First-principles data

With GGA-PBEsol, we obtain for CsTiCl3 (cesium titanium trichloride) [Pm-3m] (remark: not the ground state) a formation energy per atom of -1.71 eV per atom. In experiments on CsTiCl3 (P63/mmc), the formation enthalpy is -245.7 kcal/mol, or -2.131 eV/atom. With PET-OMat-S (machine-learned potential), we obtain for a free-standing 2D crystal of WMoTeS3 a formation energy per atom of -0.59 eV per atom. With PBE+D3(BJ), we obtain for MgGeN2 (magnesium germanium nitride) [P3m1] (remark: doubtful: it includes the strain energy of another functional's geometry) a formation energy per atom of -0.56 eV per atom. With PBE+D3, we obtain for ZnGeN2 (zinc germanium nitride) [R3m] (remark: doubtful: it includes the strain energy of another functional's geometry) a formation energy per atom of -0.07 eV per atom. With GGA-PBEsol, we obtain for Eu3Ni4In4 [I-43m] a formation energy per atom of -0.36 eV per atom. With DFT-LDA, we obtain for In2Sb2Se3Te3 [Cm] (remark: doubtful: it includes the strain energy of another functional's geometry) a formation energy per atom of -0.29 eV per atom. Calculations on tetragonal zirconium trialuminide with r²SCAN yield a formation energy per atom of -0.53 eV per atom. In experiments on it, the formation enthalpy is -206.4 kJ/mol, or -0.5348 eV/atom (D023 tetragonal (tI16), 298 K, solution calorimetry in liquid Al). With GGA-PBE, we obtain for HfNi3 [P63/mmc] a formation energy per atom of -0.53 eV per atom.